{"formula": "hexagonal FeS", "sg": "P63/mmc, hexagonal", "case": "on the lattice of FeSe", "xc": "PBE+D2", "net magnetization [μB/atom]": 1.4}
{"formula": "Sr2HfTiO6", "sg": "P4/mmm, tetragonal", "xc": "DFT (r2SCAN)", "density [g/cm^3]": 6.376, "mean distance to the closest neighbouring atom [angstrom]": 2.138, "a-axis lattice constant [angstrom]": 4.027, "lattice parameter c [angstrom]": 7.991, "avg. NN distance at the Hf site (6 neighbors) [angstrom]": 2.034}
{"formula": "CuPt-ordered InP0.5As0.5", "sg": "R3m, rhombohedral", "case": "+2% biaxial strain in the (0001) plane, other dimensions held", "xc": "MACE-MPA-0 (machine-learned potential)", "remark": "without LO-TO splitting", "top zone-centre optical mode [cm-1]": 279}
{"formula": "zinc-blende Si0.5Ge0.5", "sg": "F-43m, cubic", "case": "+0.75% biaxial strain in the (001) plane", "xc": "GFN1-xTB (tight binding)", "remark": "without LO-TO splitting", "top zone-centre optical mode [cm-1]": 328, "measured": "Si0.5Ge0.5 (diamond-type random alloy, Fd-3m): highest zone-centre phonon = 490 cm⁻¹ (film, 300 K, Raman scattering)"}
{"formula": "ordered Mg0.25Cd0.75S", "sg": "R3m, rhombohedral", "case": "+0.8% uniaxial strain along [0001]", "xc": "DFT (PBEsol)", "ΔE vs. the undeformed cell [meV/atom]": 0.270, "uniaxial tensile stress (negative in compression) [GPa]": 0.557}
{"formula": "BaSrBi", "sg": "Imm2, orthorhombic", "case": "-3.6% biaxial strain in the (100) plane", "xc": "DFT (PBE)", "ΔE vs. the undeformed cell [meV/atom]": 23.89, "mean in-plane stress σ∥ (positive = tensile) [GPa]": -2.505}
{"formula": "Na2SrGeS4", "sg": "I-42m", "case": "+1.5% uniaxial strain along [001]", "xc": "DFT (r2SCAN)", "volume [Å3/atom]": 24, "measured": "unstrained Na2SrGeS4 (R3c): volume = 23.15 Å³/atom (296 K, diffraction)"}
{"formula": "Ni2Zn2SbAs", "sg": "P4mm, tetragonal", "xc": "DFT (PBE)", "volume [Å3/atom]": 15}